Formula  Symmetry  Case  Theory  Remark  Result  observed
AlSr<sub>2</sub>GeAs  No. 2  neutral Al monovacancy (V<sub>Al</sub>), 30-atom host supercell, chemical potentials taken from the elemental phases  r2SCAN  -  formation energy 1.4 eV  -
Zr<sub>4</sub>C<sub>2</sub>TeSe  No. 187  Hf-on-Zr substitution (Hf<sub>Zr</sub>) (site 1 of 2), on 1 of 16 sublattice sites  HISS  -  density of states within about 0.4 eV of the Fermi level 0.186 states/eV per atom  -
TiSr<sub>6</sub>O<sub>8</sub>  No. 225  K-on-Sr substitution (K<sub>Sr</sub>), on 1 of 12 sublattice sites  vdW-DF-cx  doubtful  net spin moment of the cell 0.966 μB  -
AuF2  Cmce  sheet, 1 layer  r²SCAN+D3(BJ)  -  mean distance to the nearest neighbour 2.090 Å; height between the outermost atoms 2.004 Å; lattice constant a 3.630 Å; lattice constant b 6.374 Å  -
RbNaCuP  P21/m  -  PBEsol  -  volume 25 Å³ per atom  -
Ti4AgIn3  I4/mmm  -  GAM  -  density of states within about 0.4 eV of the Fermi level 1.108 states/eV per atom  -
NiPd<sub>2</sub>Sc  No. 123  neutral Pd monovacancy (V<sub>Pd</sub>), 32-atom host supercell, chemical potentials taken from the elemental phases  PET-OMat-S (machine-learned potential)  -  formation energy 1.9 eV  -
TiS<sub>3</sub>  No. 11  Ru-on-Ti substitution (Ru<sub>Ti</sub>), on 1 of 8 sublattice sites  LDA+U  -  calculated widest gap near the Fermi level 0.547 eV; calculated gap between filled and empty levels 0.547 eV  undoped TiS3 (P21/m): optical gap 1.0 eV (rounded literature value)
BaAg2AlSe4  I222  neutral Ag-on-Al antisite, 32-atom cell, from the pure elements  SevenNet-l3i5 (machine-learned potential)  -  formation energy 3.6 eV  -
Al<sub>2</sub>Mo<sub>3</sub>CrV<sub>6</sub>  No. 107  -  r²SCAN-L  doubtful: it includes the strain energy of another functional's geometry  energy of mixing from V3Cr2Al and V3Mo2Al in the P4/mmm structure 15.84 meV/atom  -
(11-20)-oriented Ni<sub>2</sub>CoSr surface  No. 166  t<sub>film</sub> = 6.0 Å  LDA  -  density of states within about 0.2 eV of the Fermi level 1.418 states/eV per atom; spin polarisation near the Fermi level -60.76 %; largest spin moment on one atom 1.668 μB  -
Y4In5Se3  C2/m  -  SevenNet-l3i5 (machine-learned potential)  -  bulk modulus 58 GPa  -
IrZrP  No. 62  -  vdW-DF-cx  -  density of states within about 0.4 eV of the Fermi level 0.251 states/eV per atom  -
MoLa<sub>6</sub>O<sub>12</sub>  No. 148  S-on-O substitution (S<sub>O</sub>) (next to 1 Mo), 4.17% S substitution  HSE06  -  lattice constant c 10.05 Å; mean distance from the doped site to its nearest neighbour 2.542 Å; change in volume per atom 3.228 %  -
CoZnO2  Pc  neutral Zn-on-Co antisite, 32-atom cell  HSEsol  -  net spin moment of the cell 3 μB; largest spin moment on one atom 2.452 μB  -
r-Al<sub>2</sub>Ti  -  Ag-on-Al substitution (Ag<sub>Al</sub>) (next to 8 Al and 4 Ti), on 1 of 16 sublattice sites  LDA  -  density of states within about 0.4 eV of the Fermi level 0.475 states/eV per atom  -
CoNiCu4  Cm  (010) surface, 4.9 Å film  PBEsol  -  work function 4.5 eV  -
(010)-oriented RuMoGe<sub>4</sub> surface  No. 11  t<sub>film</sub> = 5.2 Å  vdW-DF-C09  doubtful: it includes the strain energy of another functional's geometry  surface energy 1.7 J/m²  -
HgCsFCl<sub>2</sub>  No. 11  -  optB88-vdW  doubtful  hole mass (harmonic mean over directions) 3.931 m_e  -
PdIn  -  (001) film, about 10 Å thick, with Cd for the outermost In  r2SCAN  -  calculated band gap 0.0 eV  -
RuCuAl3  I4mm  (110) surface, 8.8 Å film  r²SCAN+rVV10  doubtful  density of states within about 0.2 eV of the Fermi level 0.347 states/eV per atom  -
CoRuMnV  No. 216  -  TM  -  density of states within about 0.2 eV of the Fermi level 0.531 states/eV per atom; mean Fermi velocity 2.551 10⁵ m/s; spin polarisation near the Fermi level 47.26 %; largest spin moment on one atom 3.288 μB  -
Ga<sub>3</sub>TlS<sub>4</sub>  No. 97  -  MACE-MPA-0 (machine-learned potential)  -  highest zone-centre vibration of the computed cell 348.6 cm⁻¹  -
GeSb2Te4  Pbam  sheet, 1 layer  r²SCAN+rVV10  -  mean distance to the nearest neighbour 2.824 Å; height between the outermost atoms 5.640 Å; lattice constant a 4.128 Å; lattice constant b 8.032 Å  -
Mg2CdHgTeSe3  P1  -  PBEsol  -  hole mass (harmonic mean over directions) 0.262 m_e; shear modulus (Hill average) 14.14 GPa; Young's modulus (Hill average) 38.49 GPa; highest zone-centre vibration of the computed cell 284.0 cm⁻¹; energy of mixing from Mg2CdHgTe4 and Mg2CdHgSe4 in the I-4 structure 6.528 meV/atom; Poisson's ratio (Hill average) 0.361  -
Zn3Al4Ga  R-3m  -  HSE06  -  density of states within about 0.4 eV of the Fermi level 0.281 states/eV per atom; highest zone-centre vibration of the computed cell 300.8 cm⁻¹  -
Cd<sub>2</sub>Pb<sub>2</sub>SnS<sub>5</sub>  No. 8  -  HSE06  -  formation energy -0.5 eV per atom  -
Zn<sub>4</sub>Mg<sub>6</sub>Ba  No. 187  -  OFR2  -  density of states within about 0.4 eV of the Fermi level 0.413 states/eV per atom  -
IrNbSr  No. 129  -  rev-vdW-DF2  -  density of states within about 0.4 eV of the Fermi level 0.800 states/eV per atom  -
RhWNb<sub>6</sub>  No. 200  -  MS-PBEl  -  density of states within about 0.4 eV of the Fermi level 0.969 states/eV per atom  -
Al5GaTe6  Cm  -  HSE06+D3(BJ)  -  bulk modulus 31 GPa  -
ZnRhSr  -  (100)-cut slab, film thickness ~9 Å, plane indexed on the ordered lattice, Ru replacing the outermost Rh atoms  HSE12s  -  density of states within about 0.2 eV of the Fermi level 0.431 states/eV per atom; spin polarisation near the Fermi level 20.62 %; largest spin moment on one atom 1.567 μB  -